Simulation summary

crystal  symmetry  system  functional  remark  result  experiment
Al2InN2P  P3m1  -  DFT (PBEsol)  -  θ_D from the mean sound velocity 467.4 K  -
HfS5SeSn2  P3m1  P at the Se position (P(Se)), on 1 of 4 sublattice sites  r²SCAN+D3(BJ)  -  unit-cell parameter a 3.660 Å; c-axis length 18.05 Å; average bond length at the dopant site (3 nearest neighbors) 2.615 Å; change in average atomic volume -0.456 %  -
AgLa3S7Si  P6_3  -  HSE06@PBE  -  calculated E_g 3.06 eV  -
AlGaO3  R3  Ge at the Ga position (Ge(Ga)) (6-fold site), on 1 of 8 sublattice sites  DFT (PBE)  -  unit-cell parameter a 5.021 Å; c-axis length 13.68 Å; average bond length at the dopant site (6 nearest neighbors) 2.091 Å; change in average atomic volume 1.271 %  -
zinc-blende CdS  F-43m  (110) surface, 18.5 Å film  DFT-LDA  -  calculated E_g 1.47 eV  bulk CdS (zincblende, F-43m): band gap 2.4 eV (300 K, direct)
beta-GaInO3  -  (001) facet, t_film = 17.9 Å  DFT-LDA  doubtful: it includes the strain energy of another functional's geometry  γ_surf 1.65 J m⁻²  -
ordered PtTe1.25S0.75  P3m1  -  r²SCAN+D3(BJ)-ATM+SOC  -  density of states within about 0.4 eV of the Fermi energy 0.300 states/eV per atom  -
ordered WSe1.5Te0.5  C2/m  -  PBE+D3(BJ)  -  m_h* (harmonic average over directions) 0.963 mₑ  -
ordered PbSe0.5Te0.5  R-3m  (11-20) facet, t_film = 9.0 Å  DFT (PBE)  -  ⟨d_NN⟩ 2.939 Å; film thickness t from the outermost nuclear positions 7.155 Å; minimum atomic pair distance r_min 2.884 Å  -
PbSSeSn  -  nanosheet  rSCAN  -  E_vac − E_CBM 2.97 eV  -
ordered Ta0.5Nb0.5C  P-6m2  (11-20) facet, t_film = 5.5 Å  DFT-LDA  -  ⟨d_NN⟩ 2.059 Å; film thickness t from the outermost nuclear positions 4.076 Å; minimum atomic pair distance r_min 2.015 Å  -
F3MgN3PdPt2  Pm  -  DFT (PBE)  doubtful: the cell and its end members may not have kept one structure  formation energy referenced to the Pm phases of MgPt3N3F3 and MgPd3N3F3 -55.60 meV atom⁻¹  -
ordered Hf0.5Zr0.25Ti0.25N  P2/m  O at the N position (O(N)) (next to 3 Hf, 2 Ti and 1 Zr), 25% O-doped  DFT (PBEsol)  -  density of states within about 0.4 eV of the Fermi energy 0.355 states/eV per atom  -
ordered In0.6Ga0.2Al0.2Sb  R3m  Hf at the In position (Hf(In)) (site 2 of 3), on 1 of 12 sublattice sites  HSE06+D3(BJ)  doubtful  net spin magnetic moment per cell 0.500 Bohr magnetons; largest local spin magnetic moment μ_spin 0.172 Bohr magnetons  -
Al2CoNi  P4/mmm  (110) facet, t_film = 8.2 Å  DFT (PBEsol)  -  electron work function 4.89 eV  -
NiAs-type nickel bismuthide  -  (10-10) facet, t_film = 10.7 Å  PET-OMat-S (machine-learned potential)  -  γ_surf 0.77 J m⁻²  -
ordered In0.125Ga0.625Sc0.25N  P-42m  neutral N self-interstitial (N(i)), 32-atom simulation cell  DFT (PBEsol)  -  maximum host-atom displacement Δr_max 0.721 Å  -
SeSnTe  -  nanosheet  revPBE  doubtful  E_vac − E_CBM 5.22 eV  -
Mg5O6Zn  Cmmm  (010) facet, t_film = 6.3 Å  SevenNet-0 (machine-learned potential)  -  γ_surf 0.87 J m⁻²  -
HfN6Ti5  C2/m  -  MACE-MPA-0 (machine-learned potential)  -  formation enthalpy -1.78 eV per atom  -
NaLaO2 (sodium lanthanum oxide)  I4_1/amd  (001) facet, t_film = 8.5 Å  DFT (PBEsol)  -  ⟨d_NN⟩ 2.373 Å; film thickness t from the outermost nuclear positions 5.766 Å; minimum atomic pair distance r_min 2.321 Å  -
AgW3  Cmmm  (010) facet, t_film = 4.4 Å  PET-MAD-S 1.6 (machine-learned potential)  -  γ_surf 2.53 J m⁻²  -
pseudobrookite-type trititanium pentoxide  -  (001) facet, t_film = 14.9 Å  DFT (PBEsol)  -  ⟨d_NN⟩ 1.896 Å; film thickness t from the outermost nuclear positions 13.55 Å; minimum atomic pair distance r_min 1.766 Å  -
ordered Ta0.5Nb0.5Co2  F-43m  neutral Co vacancy defect (Vac(Co)), 24-atom simulation cell, with respect to the elemental phases  MACE-MPA-0 (machine-learned potential)  -  defect formation enthalpy ΔH_f 2.12 eV  -
CN2Zr3  Immm  (010) facet, t_film = 9.3 Å  DFT (PBE)  -  density of states within about 0.2 eV of the Fermi energy 0.243 states/eV per atom  -
BiSe4Ta  Cm  nanosheet, 1L  MACE-MPA-0 (machine-learned potential)  doubtful: it includes the strain energy of another functional's geometry  formation enthalpy -0.44 eV per atom  -
ordered Hf0.5Zr0.5GeO4  I-4  neutral Li in an interstitial position (Li(i)), 24-atom simulation cell  DFT (PBE)  -  maximum host-atom displacement Δr_max 0.196 Å  -
ordered Ca3Sn0.5Ge0.5O  Fm-3m  neutral Ca vacancy defect (Vac(Ca)), 30-atom simulation cell, with respect to the elemental phases  PET-OMat-S (machine-learned potential)  -  defect formation enthalpy ΔH_f 1.80 eV  -
AsGa2N  Cm  -  PET-MAD-S 1.6 (machine-learned potential)  -  volume 16.7 Å^3/atom  -
AgCuMg2Sb2  R3m  neutral Li in an interstitial position (Li(i)), 24-atom simulation cell, with respect to the elemental phases  PET-OMat-S (machine-learned potential)  -  defect formation enthalpy ΔH_f -0.07 eV  -
rutile hafnium oxide  -  (001) facet, t_film = 8.1 Å  HSE06@PBE  -  calculated E_g 4.75 eV  bulk HfO2 (phase not stated): band gap 5.68 eV (approximate value)
B20 manganese monosilicide  -  -  DFT (PBEsol)  -  volume 11.2 Å^3/atom  volume 11.82 Å³/atom (diffraction)